Simulation summary

compound  space group  system  theory  remark  result  expt.
ordered PdIn0.5Al1.5  Fmm2, orthorhombic  on the lattice of Cu2InAl3  GGA-PBEsol  -  calculated band gap 0.00 eV  -
α-Li3N  -  +0.5% biaxial strain in the (0001) plane  PET-OMAD-S+D3(BJ) (machine-learned potential)  -  energy relative to the unstrained cell 0.230 meV/atom; mean in-plane stress, positive in tension 0.706 GPa  -
ordered Ge0.5Si2.5N4  R-3m, rhombohedral  at 6 GPa  AM05  -  calculated smallest direct gap 2.451 eV  -
magnesium tin cadmium oxide MgSn2CdO4  Pm, monoclinic  -  LDA  -  formation energy -1.73 eV/atom  -
cadmium sulfide CdS  P-6m2, hexagonal  -  r2SCAN+D3(BJ)  -  formation energy -0.57 eV/atom  CdS (P63mc): formation enthalpy -149 kJ/mol (298 K)
Cs-Bi compound CsBi  P21/c, monoclinic  +6.75% shear strain between [001] and [010]  GGA-PBE  -  hole mass (harmonic mean over directions) 0.489 m_e; energy relative to the unstrained cell 3.512 meV/atom; shear stress 0.330 GPa  -
ZrSiC2  P3m1  -1% biaxial strain in the (0001) plane  GGA-PBEsol  without LO-TO splitting  highest zone-center phonon 852 cm-1  -
Ba2LaAg5S6  C2/m  -1.2% biaxial strain in the (001) plane  CHGNet 0.3.0 (machine-learned potential)  -  energy relative to the unstrained cell 1.127 meV/atom; mean in-plane stress, positive in tension -0.609 GPa  -
Na2SeO4  Fddd, orthorhombic  on the lattice of Na2SO4  GGA-PBE  -  calculated band gap 3.51 eV  -
SiBr4  P21/c  +1% biaxial strain in the (100) plane  r2SCAN+D3(BJ)  -  longest distance from Si to its first shell of neighbours 2.196 Å; strain normal to the (100) plane -0.473 %  -
ordered Mg0.75Zn0.25O  Pm-3m, cubic  -1% biaxial strain in the (001) plane  GGA-PBE  -  density 4.358 g/cm³; mean distance to the nearest neighbour 2.115 Å; shortest distance from O to its first shell of neighbours 2.115 Å; longest distance from O to its first shell of neighbours 2.154 Å; strain normal to the (001) plane 0.825 %  -
Sn4C3Ge  P-4m2, tetragonal  -  PBE+D3(BJ)  -  density of states within about 0.2 eV of the Fermi level 0.127 states/eV per atom  -
TiSiC2  R3m, rhombohedral  -1% uniaxial strain along [0001]  PET-OMat-S (machine-learned potential)  -  lowest optical phonon at the zone centre (negative if imaginary) 152.6 cm⁻¹  -
tungsten rhenium oxide WRe3O12  Pmm2, orthorhombic  +1.6% uniaxial strain along [100]  rVV10  -  longest distance from W to its first shell of neighbours 1.998 Å; mean transverse strain -0.710 %  -
WZ InP  -  +2% biaxial strain in the (0001) plane  PBE+D3(BJ)  -  volume 26.8 Å³/atom  unstrained InP (F-43m): volume 25.41 Å³/atom (diffraction)
Mg2SiSe6S  -  2D sheet  vdW-DF  -  electron affinity 4.66 eV  -